Calculated properties

At the DFT-PBEsol level, YVO4 (I41/amd) (remark: without LO-TO splitting) shows a highest-frequency Γ mode without LO–TO splitting of 900 cm⁻¹. Experiment gives YVO4 (I41/amd) a highest zone-centre phonon of 892 cm⁻¹ (Raman scattering).
At the Tersoff (force field) level, rhombohedral Ge3Si5 (R3m, rhombohedral) (ε_[0001] = -0.8%, uniaxial) (remark: without LO-TO splitting) shows a highest-frequency Γ mode without LO–TO splitting of 515 cm⁻¹.
According to DFT-PBEsol, tetragonal Ca2La4Sn2ON (I4/mmm, tetragonal) (remark: without LO-TO splitting) has a highest-frequency Γ mode without LO–TO splitting of 355 cm⁻¹.
According to r2SCAN+D3(BJ)-ATM, rhombohedral cadmium metagermanate (R-3, rhombohedral) (keeping the ZnGeO3 lattice) (remark: without LO-TO splitting) has a highest-frequency Γ mode without LO–TO splitting of 826 cm⁻¹.
At the r2SCAN+D3(BJ) level, Cs2TeO3 (P321) (remark: without LO-TO splitting) shows a highest-frequency Γ mode without LO–TO splitting of 767 cm⁻¹.
According to DFT-PBEsol, trigonal Cd2Mg2SeTe3 (P3m1, trigonal) (remark: without LO-TO splitting) has a highest-frequency Γ mode without LO–TO splitting of 269 cm⁻¹.
At the MACE-MPA-0 (machine-learned potential) level, PtAg3 (Pm-3m) (-1% uniaxial strain along [001]) (remark: without LO-TO splitting) shows a highest-frequency Γ mode without LO–TO splitting of 163 cm⁻¹.
At the PET-MAD-S 1.6 (machine-learned potential) level, tetragonal Cu2InGaTe4 (I-42m, tetragonal) (+1.5% (001) biaxial strain) (remark: without LO-TO splitting) shows a highest-frequency Γ mode without LO–TO splitting of 206 cm⁻¹.
At the DFT-r2SCAN level, trigonal KPbIrH6 (P3m1, trigonal) (remark: without LO-TO splitting) shows a highest-frequency Γ mode without LO–TO splitting of 2058 cm⁻¹.
According to GFN1-xTB (tight binding), orthorhombic SnGe (Imm2, orthorhombic) (+2.25% shear deformation between [010] and [100]) (remark: without LO-TO splitting) has a highest-frequency Γ mode without LO–TO splitting of 255 cm⁻¹.
At the PET-OMat-S (machine-learned potential) level, cubic MnFeAl2 (Fm-3m, cubic) (remark: without LO-TO splitting) shows a highest-frequency Γ mode without LO–TO splitting of 339 cm⁻¹.
At the DFT-PBEsol level, tetragonal FeIn3 (P42/mnm, tetragonal) (remark: without LO-TO splitting) shows a highest-frequency Γ mode without LO–TO splitting of 266 cm⁻¹.